Computed values

crystal	symmetry	system	functional	result	experiment
Ag3 In1	C2/m, No. 12	-	r2SCAN meta-GGA	lattice constant a 5.874 angstrom; b 5.874 angstrom; unit-cell edge length c 8.998 angstrom	-
Ir2 Mg1 Sn2	P2/c, No. 13	Sb_Sn (4-fold site), substituted fraction x = 1/12	r2SCAN meta-GGA	lattice constant a 4.321 angstrom; b 9.768 angstrom; unit-cell edge length c 6.210 angstrom; average distance from the dopant site to its 4 nearest neighbors 2.656 angstrom; relative variation of the volume per atom 0.171 %	-
Ag14InSn	P4/mmm	-	r2SCAN meta-GGA	lattice constant a 5.989 angstrom; unit-cell edge length c 8.003 angstrom	-
Cu3 O2 Se2 Sr2	I4/mmm, No. 139	-	r2SCAN meta-GGA	lattice constant a 3.970 angstrom; unit-cell edge length c 19.11 angstrom	a = 3.971, c = 18.82 Å (powder neutron diffraction)
CuBS2	I-42d	Au substituting for Cu, 1 in 8	r2SCAN meta-GGA	lattice constant a 5.037 angstrom; unit-cell edge length c 9.025 angstrom; average distance from the dopant site to its 4 nearest neighbors 2.395 angstrom; relative variation of the volume per atom 1.870 %	-
Ba1 O8 V3	P2₁/m, No. 11	Sr_Ba, substituted fraction x = 1/4	r2SCAN meta-GGA	lattice constant a 7.400 angstrom; b 5.528 angstrom; unit-cell edge length c 8.181 angstrom; average distance from the dopant site to its 12 nearest neighbors 2.961 angstrom; relative variation of the volume per atom -1.092 %	-
Co5 Pt7	Cm, No. 8	-	r2SCAN meta-GGA	lattice constant a 11.27 angstrom; b 3.818 angstrom; unit-cell edge length c 8.547 angstrom	-
Ba3 O2	I4₁md, No. 109	-	r2SCAN meta-GGA	lattice constant a 7.815 angstrom; unit-cell edge length c 12.16 angstrom; density 3.972 g/cm³; ⟨d_NN⟩ 2.535 angstrom; min. internuclear distance 2.533 angstrom	-
Pb4 S3 Se1	R3̄m, No. 166	-	r2SCAN meta-GGA	lattice constant a 4.261 angstrom; unit-cell edge length c 41.72 angstrom	-
Cu7 Si1	Fm3̄m, No. 225	-	r2SCAN meta-GGA	lattice constant a 7.168 angstrom	-
Ba3 Hf2 O9 Zr1	P3̄m1, No. 164	Bi_Hf, substituted fraction x = 1/6	r2SCAN meta-GGA	lattice constant a 5.953 angstrom; unit-cell edge length c 7.288 angstrom; average distance from the dopant site to its 6 nearest neighbors 2.195 angstrom; relative variation of the volume per atom 1.630 %	-
Ru1 Ta6 V1	I4/mmm, No. 139	-	r2SCAN meta-GGA	lattice constant a 4.536 angstrom; unit-cell edge length c 13.06 angstrom	-
As4 Ga7 N1 P2	P1, No. 1	Si_As (site 4 of 4), substituted fraction x = 1/8	r2SCAN meta-GGA	lattice constant a 3.820 angstrom; b 6.656 angstrom; unit-cell edge length c 11.55 angstrom; average distance from the dopant site to its 4 nearest neighbors 2.392 angstrom; relative variation of the volume per atom -0.230 %	-
S2 Sn1	I4₁/amd, No. 141	-	DFT (PBEsol)	lattice constant a 7.330 angstrom; unit-cell edge length c 10.35 angstrom	-
Ge3 Se1 Sn1 Te3	Cm, No. 8	Bi_Ge (site 3 of 3), substituted fraction x = 1/18	r2SCAN meta-GGA	lattice constant a 14.30 angstrom; b 4.204 angstrom; unit-cell edge length c 7.879 angstrom; average distance from the dopant site to its 6 nearest neighbors 3.150 angstrom; relative variation of the volume per atom 1.035 %	-
Ba3 C3 N3 Rh1	P6₃/m, No. 176	-	r2SCAN meta-GGA	lattice constant a 9.269 angstrom; unit-cell edge length c 5.818 angstrom	a = 9.233, c = 5.816 Å (293 K, synchrotron powder diffraction)
C2 Ga2 Mo3 Ti1	P3m1, No. 156	Nb_Mo (site 2 of 3), substituted fraction x = 1/12	DFT (PBEsol)	lattice constant a 3.034 angstrom; unit-cell edge length c 13.12 angstrom; average distance from the dopant site to its 3 nearest neighbors 2.142 angstrom; relative variation of the volume per atom 0.580 %	-
Ca3 Pt7 Zn2	C2/m, No. 12	-	r2SCAN meta-GGA	lattice constant a 9.469 angstrom; b 5.468 angstrom; unit-cell edge length c 8.980 angstrom	-
Au1 Nb2 Ru2	P4/mbm, No. 127	-	r2SCAN meta-GGA	lattice constant a 7.355 angstrom; unit-cell edge length c 3.045 angstrom	-
Ag2 In1 Sc1	Fm3̄m, No. 225	Zn_Ag, substituted fraction x = 1/16	r2SCAN meta-GGA	lattice constant a 6.730 angstrom; average distance from the dopant site to its 8 nearest neighbors 2.889 angstrom; relative variation of the volume per atom -0.418 %	-
Si9 Sn7	Cm, No. 8	-	r2SCAN meta-GGA	lattice constant a 7.270 angstrom; b 4.197 angstrom; unit-cell edge length c 27.63 angstrom	-
Ta3NbV6Si6	Amm2	-	r2SCAN meta-GGA	lattice constant a 4.889 angstrom; b 12.91 angstrom; unit-cell edge length c 7.113 angstrom	-
Ru3 Sc2 Si3 Ti1	Cm, No. 8	Sb_Si (next to 3 Ru, 4 Sc and 2 Ti), substituted fraction x = 1/9	r2SCAN meta-GGA	lattice constant a 6.813 angstrom; b 11.70 angstrom; unit-cell edge length c 3.454 angstrom; average distance from the dopant site to its 9 nearest neighbors 2.752 angstrom; relative variation of the volume per atom 2.687 %	-
F6 Na1 Rh1	Fm3̄m, No. 225	O_F, O doping level: 16.7%	r2SCAN meta-GGA	lattice constant a 8.295 angstrom; avg. dopant–NN distance 1.758 angstrom; relative variation of the volume per atom 1.671 %	-
Ga8 S2 Se5 Te1	P3m1, No. 156	-	r2SCAN+D3(BJ)	lattice constant a 3.754 angstrom; unit-cell edge length c 32.13 angstrom	-
Zr2GaC	P63/mmc	-	DFT (PBEsol)	lattice constant a 3.294 angstrom; unit-cell edge length c 14.11 angstrom; density 6.616 g/cm³; ⟨d_NN⟩ 2.449 angstrom; min. internuclear distance 2.277 angstrom	-
Bi1 C1 Y3	P4/mbm, No. 127	-	r2SCAN meta-GGA	lattice constant a 6.936 angstrom; unit-cell edge length c 4.935 angstrom; density 6.823 g/cm³; ⟨d_NN⟩ 2.635 angstrom; min. internuclear distance 2.464 angstrom	-
BaCu3S3	R-3	I substituting for S, 1 in 12	r2SCAN meta-GGA	lattice constant a 6.805 angstrom; unit-cell edge length c 22.34 angstrom; average distance from the dopant site to its 4 nearest neighbors 3.054 angstrom; relative variation of the volume per atom 4.039 %	-
Cr1 Mn2 Te6 Ti1	R3, No. 146	Fe_Mn (next to 6 Te and 1 Ti), substituted fraction x = 1/8	DFT (PBEsol)	lattice constant a 6.743 angstrom; unit-cell edge length c 17.57 angstrom; average distance from the dopant site to its 7 nearest neighbors 2.672 angstrom; relative variation of the volume per atom -0.673 %	-
perovskite SrSnO₃	Pnma, No. 62	In_Sn, substituted fraction x = 1/8	r2SCAN meta-GGA	lattice constant a 5.751 angstrom; b 8.116 angstrom; unit-cell edge length c 5.744 angstrom; average distance from the dopant site to its 6 nearest neighbors 2.135 angstrom; relative variation of the volume per atom 1.124 %	-
As2 Nb1	C2/m, No. 12	Ni_As (8-fold site), substituted fraction x = 1/24	r2SCAN meta-GGA	lattice constant a 9.343 angstrom; b 3.423 angstrom; unit-cell edge length c 7.815 angstrom; average distance from the dopant site to its 8 nearest neighbors 2.781 angstrom; relative variation of the volume per atom -0.494 %	-
La6 N1 O5	C2/m, No. 12	-	r2SCAN meta-GGA	lattice constant a 6.331 angstrom; b 10.97 angstrom; unit-cell edge length c 6.337 angstrom	-